crystal & space group & case & functional & remark & result & experimental value \\
\hline
RbLa3Te4 & P63/mmc & - & r2SCAN+rVV10 & - & atomic volume 37 Å^3/atom & - \\
loellingite iron diarsenide & - & - & DFT (r2SCAN) & - & enthalpy of formation -0.1 eV per atom & formation enthalpy = -0.2971 eV/atom (powder, high-temperature calorimetry by Stolyarova) \\
Hf2NbTc3 & P4/mmm & - & r2SCAN, for the best-conducting or the mean polarisation & above a zero of ε1 at 1.54 eV that is too damped to count & lowest plasmon energy (best-conducting or mean polarization) 11.99 eV & - \\
Sr$_{3}$Sn$_{5}$O$_{12}$ & #230 & - & DFT (r2SCAN) & - & net magnetic moment μ 0.0 μB/atom & - \\
Tb$_{3}$GaO$_{6}$ & #36 & - & r2SCANh & 4f moments left out & net magnetic moment μ 0.0 μB/atom & - \\
Ba$_{3}$SbBO$_{3}$ & #194 & - & r2SCAN+rVV10 & - & enthalpy of formation -2.6 eV per atom & - \\
bismuth manganite & #15 & temperature: 300 & hybrid DFT (HSE06) & - & 4-phonon scattering normalised by total scattering for heat-transporting modes at room temperature (phonon Boltzmann equation, HSE06 hybrid DFT) 15.7 %; mean free path above which phonons carry half of the heat at room temperature (Boltzmann transport, HSE06) 16.2 nm & - \\
Ho$_{2}$CdH$_{2}$ & #139 & - & DFT (r2SCAN) & - & shear modulus of elasticity 45 GPa; modulus of elasticity in tension 113 GPa & - \\
Mg2SnSe4 & Pnma & - & r2SCAN+rVV10 & - & maximum directional lattice thermal conductivity at room temperature from the Boltzmann transport equation with r2SCAN 2.78 W/m-K & - \\
Al$_{2}$TeSe$_{4}$ & #87 & - & hybrid DFT (HSE06) & - & κ$_{lat}$ (a axis, 300 K, HSE06 BTE) 3.00 W/m-K; κ$_{L}$ along b at room temperature (BTE, HSE06) 3.00 W/m-K; c-axis lattice thermal conductivity at room temperature from the Boltzmann transport equation with HSE06 5.14 W/m-K; mean free path above which phonons carry half of the heat at room temperature (Boltzmann transport, HSE06) 44.3 nm; directionally averaged lattice thermal conductivity κ$_{L}$ of the isotopically pure crystal at room temperature from the HSE06 phonon BTE 3.77 W/m-K; 4-phonon scattering normalised by total scattering for heat-transporting modes at room temperature (phonon Boltzmann equation, HSE06 hybrid DFT) 8.2 % & - \\
Ca$_{5}$(BO$_{3}$)$_{3}$F & #8 & - & r2SCAN+rVV10 & - & B$_{0}$ 99 GPa & - \\
AlGeSe & #166 & - & hybrid DFT (HSE06) & - & enthalpy of formation -0.6 eV per atom & - \\
In$_{2}$C$_{4}$As$_{2}$N$_{2}$H$_{16}$Se$_{7}$ & #15 & - & r2SCAN+rVV10 & - & atomic volume 15 Å^3/atom & - \\
Ag2ZnSiTe4 & I-4 & - & DD-r2SCANH with spin-orbit coupling & - & offset of the lowest direct gap above the band gap computed with DD-r²SCANH 0.00 eV & - \\
Cs$_{2}$Ag$_{2}$ZrSe$_{4}$ & #132 & temperature: 300 & Boltzmann equation in r2SCAN+rVV10 & - & average κ$_{lat}$ (r2SCAN+vdW, 300 K) 0.814 W/m-K; smallest principal value of the lattice thermal conductivity tensor at room temperature from the Boltzmann transport equation with r²SCAN 0.58 W/m-K; max/min LTC anisotropy at room temperature (DFT-r2SCAN + BTE) 1.61; mean phonon Γ/ω at room temperature (r2SCAN BTE) 3.88 %; coherence fraction κ$_{C}$/(κ$_{P}$ + κ$_{C}$) at room temperature from r2SCAN BTE calculations 11.00 % & - \\
MgCr2Nb2S8 & Imm2 & - & DFT (r2SCAN) & the magnetic order is undecided & net magnetic moment μ 0.0 μB/atom & - \\